DFT results

Crystal & Symmetry & System & observed & Theory & Remark & Result \\
\hline
Al$_{2}$CaS$_{2}$Se$_{2}$ & Cccm, orthorhombic & neutral S-on-Se antisite (SSe), supercell size: 56 atoms & - & rev-vdW-DF2 & - & theoretical largest eigenvalue gap in the neighborhood of the Fermi level 3.209 eV; theoretical ε(lowest unoccupied) − ε(highest occupied) 3.209 eV \\
TiO$_{2}$-II & - & - & TiO2 (Pbcn): band gap = 3.18 eV (powder, nanostructure, valence-loss EELS and UV-VIS diffuse reflectance) & mBEEF & - & theoretical largest eigenvalue gap in the neighborhood of the Fermi level 3.077 eV; theoretical ε(lowest unoccupied) − ε(highest occupied) 3.077 eV \\
Al$_{8}$P$_{3}$As$_{4}$Sb & Pm, monoclinic & - & - & hybrid DFT (HSE06) & - & theoretical largest eigenvalue gap in the neighborhood of the Fermi level 1.570 eV; theoretical ε(lowest unoccupied) − ε(highest occupied) 1.570 eV \\
InSb$_{5}$Te$_{9}$ & P3m1, trigonal & neutral missing Sb atom (VSb) (site 4 of 5), supercell size: 45 atoms & - & TASK & - & theoretical largest eigenvalue gap in the neighborhood of the Fermi level 0.387 eV; theoretical ε(lowest unoccupied) − ε(highest occupied) 0.000 eV \\
Ag$_{2}$SrTe$_{2}$ & I4/mmm, tetragonal & As substituting for Te (AsTe), 1-in-18 replacement & - & DFT (PBEsol) & - & theoretical largest eigenvalue gap in the neighborhood of the Fermi level 0.428 eV; theoretical ε(lowest unoccupied) − ε(highest occupied) 0.000 eV \\
HgCd$_{2}$Mg$_{3}$S$_{6}$ & Cm, monoclinic & neutral missing Mg atom (VMg) (site 2 of 3), supercell size: 36 atoms & - & MGGAC & - & theoretical largest eigenvalue gap in the neighborhood of the Fermi level 2.450 eV; theoretical ε(lowest unoccupied) − ε(highest occupied) 0.000 eV \\
Na2Li2RuO4 & C2/m & Mg substituting for Li, 1 in 6 & - & DFT (r2SCAN) & not the ground state & theoretical largest eigenvalue gap in the neighborhood of the Fermi level 0.580 eV; theoretical ε(lowest unoccupied) − ε(highest occupied) 0.000 eV \\
Ag$_{3}$NO$_{3}$Se & R3c, rhombohedral & Ge substituting for O (GeO), 1-in-12 replacement & - & optB88-vdW & - & theoretical largest eigenvalue gap in the neighborhood of the Fermi level 0.621 eV; theoretical ε(lowest unoccupied) − ε(highest occupied) 0.621 eV \\
Ac2NOCl & P3m1 & neutral N interstitial, 30-atom cell & - & hybrid DFT (HSE06) & doubtful & theoretical largest eigenvalue gap in the neighborhood of the Fermi level 1.380 eV \\
Al$_{2}$GaIn$_{2}$N$_{5}$ & I$\bar{4}$m2, tetragonal & neutral missing N atom (VN) (next to 2 Al and 2 Ga), supercell size: 50 atoms & - & DFT (PBEsol) & - & theoretical largest eigenvalue gap in the neighborhood of the Fermi level 1.284 eV; theoretical ε(lowest unoccupied) − ε(highest occupied) 0.000 eV \\
Al$_{2}$O$_{3}$ & Pbcn, orthorhombic & Zn substituting for Al (ZnAl), 1-in-16 replacement & undoped Al2O3 (phase not stated): band gap = 9.0 eV & hybrid DFT (HSE06) & - & theoretical largest eigenvalue gap in the neighborhood of the Fermi level 6.069 eV; theoretical ε(lowest unoccupied) − ε(highest occupied) 0.762 eV; total spin moment m$_{s}$ of the cell 1 μB; max. atomic spin moment m$_{s}$ 0.257 μB \\
Mo$_{2}$SSe$_{2}$Te & Cm, monoclinic & Bi substituting for Te (BiTe) (site 2 of 2), 1-in-4 replacement & - & TASK & - & theoretical largest eigenvalue gap in the neighborhood of the Fermi level 0.818 eV; theoretical ε(lowest unoccupied) − ε(highest occupied) 0.000 eV \\